Computed values

Task: estimate the DFT-r2SCAN result for Ni2TiO4 (Fd-3m).
Answer: bulk modulus K 200 GPa

Q: What does DFT-r2SCAN give for Nb3Mo5 (Im-3m, #229)?
A: The bulk modulus K is 238 GPa.

Q: What does r2SCAN+rVV10 give for GaSi2Sb (I-42d, #122)?
A: The bulk modulus K is 69 GPa.

Task: estimate the DFT-PBEsol result for RbOs2O6 β-pyrochlore.
Answer: bulk modulus K 140 GPa

In experiments on As2Te3 (C2/m), the bulk modulus is 24 GPa (powder, high-pressure X-ray diffraction).
Task: estimate the r2SCAN+D4 result for beta′-As2Te3.
Answer: bulk modulus K 24 GPa

Task: estimate the DFT-r2SCAN result for Zr6C5 (C2/m, #12).
Answer: bulk modulus K 192 GPa

Task: estimate the r2SCAN+U+rVV10 result for CuMnCl3 (C2/m).
Answer: bulk modulus K 34 GPa

Task: estimate the r2SCAN+rVV10 result for InAl2N3 (Cmc2_1, #36).
Answer: bulk modulus K 189 GPa

Experimentally, Ti3Al (P63/mmc) has a bulk modulus of 113 GPa.
Task: estimate the DFT-r2SCAN result for D019 Ti3Al.
Answer: bulk modulus K 121 GPa

Q: What does r2SCAN+U+rVV10 give for Mg2NiWO6 (R3)?
A: The bulk modulus K is 174 GPa.

Task: estimate the r2SCAN+rVV10 result for NaLiAs2S4 (P1, #1).
Answer: bulk modulus K 26 GPa

Task: estimate the r2SCAN+rVV10 result for Co4Ni3 (R3).
Answer: bulk modulus K 231 GPa